Computed values

formula  symmetry  case  theory  remark  result  lab value
PuRu  Pm-3m, cubic  -  PBEsol  doubtful  cell parameter a 3.322 Å; D_calc 15.63 g/cm^3; average nearest-neighbour interatomic distance 2.877 Å; shortest Pu–X distance (X in the first shell) 2.877 Å; first-shell Pu bond distance (max.) 2.877 Å  a = 3.363 Å (CsCl type), density 14.87 g/cm³ (CsCl type, from X-ray cell)
HfTi3Si4  Pmmm, orthorhombic  ε_[100] = -1%, uniaxial  r²SCAN  -  cell parameter a 3.659 Å; unit cell dimension b 4.321 Å; length of lattice vector c 7.658 Å; D_calc 5.957 g/cm^3; average nearest-neighbour interatomic distance 2.630 Å; shortest Si–X distance (X in the first shell) 2.601 Å  -
Mg4SSe2Te  Pmm2  at 2 GPa  PBEsol  -  cell parameter a 4.187 Å; unit cell dimension b 8.437 Å; length of lattice vector c 5.822 Å; D_calc 3.349 g/cm^3; average nearest-neighbour interatomic distance 2.508 Å; average nearest-neighbor distance at the 4-coordinate Mg site 2.562 Å  -
MnFeCoNi  I-4m2, tetragonal  -  PBEsol  -  cell parameter a 3.461 Å; length of lattice vector c 6.918 Å; D_calc 9.155 g/cm^3; average nearest-neighbour interatomic distance 2.447 Å  -
Sb2Ga2Se3Te3  P2/m, monoclinic  -  r2SCAN+D3(BJ)  -  cell parameter a 6.915 Å; unit cell dimension b 4.050 Å; length of lattice vector c 9.741 Å; D_calc 6.107 g/cm^3; average nearest-neighbour interatomic distance 2.694 Å; angle β between the conventional lattice vectors a and c 91.85 deg  -
PbAg2GeO4  I222, orthorhombic  pressurized to 12 GPa  r²SCAN  -  cell parameter a 5.752 Å; unit cell dimension b 5.895 Å; length of lattice vector c 6.318 Å; D_calc 8.675 g/cm^3; average nearest-neighbour interatomic distance 1.974 Å; shortest Ag–X distance (X in the first shell) 2.214 Å  -
Cd2Hg2SeTe3  Amm2, orthorhombic  -  r²SCAN  -  cell parameter a 4.583 Å; unit cell dimension b 9.169 Å; length of lattice vector c 12.89 Å; D_calc 6.670 g/cm^3; average nearest-neighbour interatomic distance 2.757 Å  -
Pd2PtZn2O8  C2/m, monoclinic  -  r²SCAN  -  cell parameter a 9.719 Å; unit cell dimension b 5.926 Å; length of lattice vector c 5.268 Å; D_calc 7.453 g/cm^3; average nearest-neighbour interatomic distance 1.989 Å; angle β between the conventional lattice vectors a and c 101.7 deg  -
InGa3Tl4Se8  P3m1, trigonal  under biaxial strain of +1% in the (0001) plane  r2SCAN+D3(BJ)  -  cell parameter a 3.997 Å; length of lattice vector c 32.92 Å; D_calc 6.465 g/cm^3; average nearest-neighbour interatomic distance 2.612 Å; shortest In–X distance (X in the first shell) 2.633 Å; first-shell In bond distance (max.) 2.790 Å  -
CuAlSiTe4  I-4  -2% biaxial strain in the (001) plane  HSE06  -  cell parameter a 5.976 Å; length of lattice vector c 11.44 Å; D_calc 5.113 g/cm^3; average nearest-neighbour interatomic distance 2.549 Å; shortest Si–X distance (X in the first shell) 2.526 Å; first-shell Si bond distance (max.) 2.526 Å  unstrained CuAlSiTe4 (tetragonal): density 4.86 g/cm³ (calculated from X-ray cell)
La2Ni4GaSi3  P-4m2, tetragonal  -  r²SCAN  -  cell parameter a 4.114 Å; length of lattice vector c 9.652 Å; D_calc 6.774 g/cm^3; average nearest-neighbour interatomic distance 2.535 Å  -
C5H5NO3  Pnma  -  r2SCAN+D3(BJ)  -  cell parameter a 7.186 Å; unit cell dimension b 6.140 Å; length of lattice vector c 12.10 Å; D_calc 1.582 g/cm^3; average nearest-neighbour interatomic distance 1.165 Å; shortest C–X distance (X in the first shell) 1.082 Å  a = 7.254, b = 6.47, c = 12.273 Å (293 K, diffraction, on the paper's own axes)
PbCdSe2  P3m1, trigonal  -  r²SCAN  -  cell parameter a 4.359 Å; length of lattice vector c 8.200 Å; D_calc 5.877 g/cm^3; average nearest-neighbour interatomic distance 2.728 Å  -
Re3S5Se  P3m1  -  r2SCAN+D3(BJ)  -  cell parameter a 3.297 Å; length of lattice vector c 17.74 Å; D_calc 7.931 g/cm^3; average nearest-neighbour interatomic distance 2.398 Å  -
CdAl4Sb4Se  R3m  -1.2% uniaxial strain along [11-20]  HSE06  -  cell parameter a 4.360 Å; length of lattice vector c 53.44 Å; D_calc 4.489 g/cm^3; average nearest-neighbour interatomic distance 2.614 Å; shortest Al–X distance (X in the first shell) 2.411 Å; first-shell Al bond distance (max.) 2.679 Å  -
UNi2In  Fm-3m, cubic  -  PBEsol  -  cell parameter a 6.380 Å; D_calc 12.03 g/cm^3; average nearest-neighbour interatomic distance 2.763 Å  -
Sc4InY2As7  R-3m, rhombohedral  pressurized to 4.5 GPa  r²SCAN  -  cell parameter a 3.910 Å; length of lattice vector c 66.93 Å; D_calc 5.605 g/cm^3; average nearest-neighbour interatomic distance 2.746 Å; average nearest-neighbor distance at the 6-coordinate As site 2.764 Å  -
FePt2Ni  I4/mmm  -  PBEsol  -  cell parameter a 3.807 Å; length of lattice vector c 7.245 Å; D_calc 15.97 g/cm^3; average nearest-neighbour interatomic distance 2.627 Å  FePt2Ni (ferronickelplatinum, P4/mmm): density 15.39 g/cm³ (calculated from X-ray cell)
BaCu2S2  I4/mmm  -1.5% uniaxial strain along [110]  r²SCAN  -  cell parameter a 3.874 Å; length of lattice vector c 12.68 Å; D_calc 5.737 g/cm^3; average nearest-neighbour interatomic distance 2.558 Å; shortest Ba–X distance (X in the first shell) 3.237 Å; first-shell Ba bond distance (max.) 3.289 Å  unstrained BaCu2S2 (I4/mmm): a = 3.91 Å
MgHgZn2Te2Se2  P1, triclinic  -  HSE06  -  cell parameter a 6.120 Å; unit cell dimension b 6.128 Å; length of lattice vector c 7.408 Å; D_calc 5.625 g/cm^3; average nearest-neighbour interatomic distance 2.568 Å  -
BaSrTi2O6  P4/mmm  -  r²SCAN  -  cell parameter a 3.956 Å; length of lattice vector c 7.909 Å; D_calc 5.589 g/cm^3; average nearest-neighbour interatomic distance 2.130 Å; shortest Ba–X distance (X in the first shell) 2.797 Å; first-shell Ba bond distance (max.) 2.841 Å  -
HfSnS2Te2  P-3m1, trigonal  under biaxial strain of -1% in the (0001) plane  r2SCAN+D3(BJ)  -  cell parameter a 3.760 Å; length of lattice vector c 12.73 Å; D_calc 6.566 g/cm^3; average nearest-neighbour interatomic distance 2.722 Å; shortest Te–X distance (X in the first shell) 2.842 Å; first-shell Te bond distance (max.) 2.842 Å  -
Hf2Si  I4/mcm  -  r²SCAN  -  cell parameter a 6.559 Å; length of lattice vector c 5.169 Å; D_calc 11.50 g/cm^3; average nearest-neighbour interatomic distance 2.723 Å; min. NN distance for Hf 2.793 Å  a = 6.553, c = 5.186 Å (Al2Cu type), density 11.685 g/cm³ (X-ray)
Ba4RhP  C2/m, monoclinic  under biaxial strain of +0.8% in the (001) plane  r²SCAN  -  cell parameter a 16.20 Å; unit cell dimension b 4.619 Å; length of lattice vector c 7.944 Å; D_calc 3.874 g/cm^3; average nearest-neighbour interatomic distance 3.080 Å; shortest P–X distance (X in the first shell) 3.137 Å  -
La3TaS7  Cmcm  +3% biaxial strain in the (001) plane  HSE06  -  cell parameter a 13.84 Å; unit cell dimension b 8.889 Å; length of lattice vector c 9.019 Å; D_calc 4.923 g/cm^3; average nearest-neighbour interatomic distance 2.619 Å; shortest S–X distance (X in the first shell) 2.410 Å  -
BeSiSb2  Fdd2, orthorhombic  -  r²SCAN  -  cell parameter a 8.237 Å; unit cell dimension b 8.244 Å; length of lattice vector c 11.63 Å; D_calc 4.719 g/cm^3; average nearest-neighbour interatomic distance 2.488 Å  -
TiSnPtS6  R3  -1% biaxial strain in the (0001) plane  HSE06+D3  -  cell parameter a 6.033 Å; length of lattice vector c 17.82 Å; D_calc 4.912 g/cm^3; average nearest-neighbour interatomic distance 2.399 Å; shortest Sn–X distance (X in the first shell) 2.523 Å; first-shell Sn bond distance (max.) 2.538 Å  -
Cs2Hg2Br2I3Cl  Pm  -1.6% uniaxial strain along [001]  r²SCAN  -  cell parameter a 8.068 Å; unit cell dimension b 6.801 Å; length of lattice vector c 8.598 Å; D_calc 4.591 g/cm^3; average nearest-neighbour interatomic distance 2.824 Å; shortest I–X distance (X in the first shell) 2.743 Å  -
CoPdO3  R3c, rhombohedral  -  r²SCAN  -  cell parameter a 5.024 Å; length of lattice vector c 13.56 Å; D_calc 7.171 g/cm^3; average nearest-neighbour interatomic distance 1.923 Å  -
lanthanum yttrium oxide (LaYO3)  R-3, rhombohedral  -  HSE06  -  cell parameter a 5.962 Å; length of lattice vector c 15.53 Å; D_calc 5.747 g/cm^3; average nearest-neighbour interatomic distance 2.275 Å; shortest O–X distance (X in the first shell) 2.253 Å; first-shell O bond distance (max.) 2.533 Å  -
aluminium selenide (Al2Se3)  Pna21, orthorhombic  pressurized to 6 GPa  r²SCAN  -  cell parameter a 6.341 Å; unit cell dimension b 10.89 Å; length of lattice vector c 11.64 Å; D_calc 4.805 g/cm^3; average nearest-neighbour interatomic distance 2.383 Å; shortest Se–X distance (X in the first shell) 2.310 Å  Al2Se3 (α) at ambient pressure: density 3.91 g/cm³
CaPt2AlSn  P4/nmm  +2% uniaxial strain along [110]  r²SCAN  -  cell parameter a 4.267 Å; length of lattice vector c 11.20 Å; D_calc 9.382 g/cm^3; average nearest-neighbour interatomic distance 2.722 Å; shortest Ca–X distance (X in the first shell) 3.238 Å; first-shell Ca bond distance (max.) 3.646 Å  -